[r2SCAN meta-GGA] Ca-Mn-Al compound Ca2MnAl3 (#166), (20-25) face: surface energy γ = 1.07 J m⁻²
[r2SCAN+rVV10] lead gold oxide PbAu2O4 (#11), non-spin-polarized: average volume per atom = 17.5 Å³/atom
[r2SCAN meta-GGA] scandium molybdenum nitride ScMo2N3 (#2): theoretical density = 7.06 g cm⁻³, E_hull (compound itself excluded from the hull) = 70 meV/atom, cohesive energy (E_coh) = 5.97 eV/atom, density of states at the Fermi energy = 0.16 per eV per atom
[r2SCAN meta-GGA] Ti-Mn-In-Ga compound Ti4MnIn2Ga (#47), (120) face: surface energy γ = 1.64 J m⁻²
[r2SCAN meta-GGA] Ba-Ti-Ga compound BaTi3Ga5 (#11) (remark: the magnetic order is undecided): net magnetization = 0.05 Bohr magnetons per atom
[r2SCAN meta-GGA] Ac-Co-Ni compound AcCoNi4 (#65): net magnetization = 0.54 Bohr magnetons per atom
[r2SCAN meta-GGA] La-Au-Zn compound LaAu3Zn5 (#62): theoretical density = 11.04 g cm⁻³, E_hull (compound itself excluded from the hull) = 6 meV/atom, cohesive energy (E_coh) = 2.86 eV/atom, density of states at the Fermi energy = 0.24 per eV per atom
[r2SCAN+rVV10] FeN6P3 (#72): theoretical density = 3.62 g cm⁻³, cohesive energy (E_coh) = 4.89 eV/atom
[PBEsol+DMFT at 600 K with a fixed double counting, paramagnetic] spinel CuNi2S4, double counting: fixed, kelvin: 600: PM-state E_gap (DMFT) = 0.0 eV, DMFT mass enhancement = 1.20, Sommerfeld parameter γ per f.u. in dynamical mean-field theory (DMFT) = 12.7 mJ/(mol K²), maximum single-axis long-lived local moment of the paramagnetic phase from DMFT = 0.20 μ_B, maximum root-mean-square z component of the instantaneous local moment in DMFT = 1.14 μ_B
[r2SCAN meta-GGA] NbIn2Sn (P-1), no spin: ΔHf = -0.04 eV/atom
[r2SCAN+rVV10] Sc2SeTe2 (#12): average volume per atom = 27.7 Å³/atom
[r2SCAN meta-GGA] lutetium oxide Lu4O5 (#2): ΔHf = -3.51 eV/atom
[r2SCAN meta-GGA] TaSi (P2/c): average volume per atom = 15.3 Å³/atom
[r2SCAN meta-GGA] strontium ruthenium oxide Sr2Ru2O7 (#46): theoretical density = 5.68 g cm⁻³, E_hull (compound itself excluded from the hull) = 22 meV/atom, cohesive energy (E_coh) = 5.23 eV/atom
[r2SCAN+rVV10] hafnium carbonate (#122): theoretical density = 4.23 g cm⁻³, E_hull (compound itself excluded from the hull) = 105 meV/atom, cohesive energy (E_coh) = 6.46 eV/atom
[r2SCAN meta-GGA] Lu-Co compound LuCo (#141): largest site-resolved magnetic moment = 1.30 μ_B, magnetisation μ0M = 0.00 T, spin polarization ratio at the Fermi energy (absolute value) = 0.00 %, energy gain of the FM state over the most stable alternative spin configuration = -43 meV per magnetic atom
[r2SCAN meta-GGA] LaMgNaO6W (#216): average volume per atom = 12.0 Å³/atom [experiment: LaMgNaO6W (C2/m): volume = 12.05 Å³/atom (diffraction)]
[r2SCAN meta-GGA] sodium strontium ruthenium oxide NaSr4Ru3O12 (#14): bulk modulus B0 = 136 GPa
[HSE06 hybrid DFT] pyrite-type platinum pernitride: calculated bandgap = 2.46 eV
[r2SCAN+rVV10] gallium molybdenum selenide Ga2MoSe6 (#14): average volume per atom = 25.5 Å³/atom
[r2SCAN meta-GGA] calcium boride Ca7B2 (#176): net magnetization = 0.00 Bohr magnetons per atom
[r2SCAN+rVV10] Ga3S4 (P2/c): theoretical density = 3.59 g cm⁻³, E_hull (compound itself excluded from the hull) = 32 meV/atom, cohesive energy (E_coh) = 3.83 eV/atom
[r2SCAN+U] lutetium copper oxide Lu5Cu3O12 (#1): ΔHf = -2.66 eV/atom
[r2SCAN meta-GGA] Tm-Fe-Pd compound TmFePd6 (#123): shear modulus μ = 63 GPa, modulus of elasticity in tension = 167 GPa
[r2SCAN meta-GGA] CaFe2ScN3 (Pmmn): average volume per atom = 12.2 Å³/atom
[r2SCAN meta-GGA] BeCN2 (#9): theoretical density = 2.85 g cm⁻³, E_hull (compound itself excluded from the hull) = 204 meV/atom, cohesive energy (E_coh) = 5.64 eV/atom
[r2SCAN+rVV10] Bi6Br6NiO12Sr5 (#38): average volume per atom = 20.6 Å³/atom
[r2SCAN meta-GGA] V8C7 (Fmmm), no spin: ΔHf = -0.61 eV/atom
[r2SCAN, quasi-harmonic to first order] cerium yttrium protactinium oxide CeYPaO6 (#44): αV/3 at 300 K (r2SCAN) = 9.6 10⁻⁶/K, r²SCAN mean coefficient of linear thermal expansion (CLTE) between 300 and 1000 K = 10.7 10⁻⁶/K, r2SCAN Grüneisen parameter γ at 300 K = 2.22, isochoric temperature derivative of pressure at 300 K from r2SCAN = 5.66 MPa/K
[r2SCAN+rVV10] bismuth aluminum selenide BiAl2Se5 (#1): average volume per atom = 27.6 Å³/atom
[r2SCAN+U] barium molybdenum technetium oxide Ba4Mo2TcO12 (#166): shear modulus μ = 46 GPa, modulus of elasticity in tension = 121 GPa
[r2SCAN meta-GGA] Ag2CoGe2Te5 (#8): net magnetization = 0.00 Bohr magnetons per atom